Formula & Symmetry & Theory & Remark & Result & experiment \\
\hline
Mo$_{3}$MnCo$_{2}$B$_{4}$ & No. 25 & DFT (r2SCAN) & - & maximum local magnetic moment 2.80 μB; magnetisation μ$_{0M}$ 0.21 T; magnitude of the spin polarization at the Fermi level 7 %; energy of the lowest non-ferromagnetic order relative to the ferromagnetic state 154.4 meV per magnetic atom & - \\
Ba$_{2}$YFe$_{3}$O$_{8}$ & No. 123 & r²SCAN+U & - & maximum local magnetic moment 3.85 μB; magnetisation μ$_{0M}$ 0.00 T; energy of the lowest non-ferromagnetic order relative to the ferromagnetic state -252 meV per magnetic atom & ordered moment = 3.8 μB (for Fe, 10 K, neutron diffraction) \\
NiZrF$_{6}$ & No. 148 & DFT (r2SCAN) & - & maximum local magnetic moment 1.74 μB; magnetisation μ$_{0M}$ 0.00 T; energy of the lowest non-ferromagnetic order relative to the ferromagnetic state -2 meV per magnetic atom & - \\
Tl3VI6 & R3 & r²SCAN+U+rVV10 & the magnetic order is undecided & maximum local magnetic moment 2.01 μB; magnetisation μ$_{0M}$ 0.06 T; energy of the lowest non-ferromagnetic order relative to the ferromagnetic state 0.0 meV per magnetic atom & - \\
brezinaite (Cr$_{3}$S$_{4}$) & - & r²SCAN+rVV10 & - & maximum local magnetic moment 3.16 μB; magnetisation μ$_{0M}$ 0.40 T; magnitude of the spin polarization at the Fermi level 100 %; energy of the lowest non-ferromagnetic order relative to the ferromagnetic state -3 meV per magnetic atom & ordered moment = 2.3 μB (monoclinic, for Cr, neutron diffraction) \\
PbFeO$_{3}$ & No. 146 & DFT (r2SCAN) & - & maximum local magnetic moment 3.78 μB; magnetisation μ$_{0M}$ 0.00 T; energy of the lowest non-ferromagnetic order relative to the ferromagnetic state -255 meV per magnetic atom & PbFeO3 (charge-ordered orthorhombic perovskite superstructure, Cmcm): ordered moment = 3.8 μB (for Fe, 2 K, neutron powder diffraction) \\
MnCo$_{2}$Ga$_{2}$ & No. 164 & DFT (r2SCAN) & - & maximum local magnetic moment 3.45 μB; magnetisation μ$_{0M}$ 0.00 T; magnitude of the spin polarization at the Fermi level 0.0 %; energy of the lowest non-ferromagnetic order relative to the ferromagnetic state -35.5 meV per magnetic atom & - \\
LaO(O$_{2}$) & No. 63 & DFT (r2SCAN) & - & maximum local magnetic moment 0.34 μB; magnetisation μ$_{0M}$ 0.22 T; energy of the lowest non-ferromagnetic order relative to the ferromagnetic state 0.0 meV per magnetic atom & - \\